Computed values

At the DFT-PBE level, VWO5 in Pmm2 (+1.5% biaxial strain in the (001) plane) shows a net moment of 0.09 μB/atom. According to MS2, As₂Co₂La in I4/mmm ((001) in-plane biaxial strain of +3%) has a net moment of 0.38 μB/atom. Experimentally, unstrained As2Co2La (I4/mmm) has a saturation moment per atom of 0.2 μB (single crystal, 2 K, magnetization against field).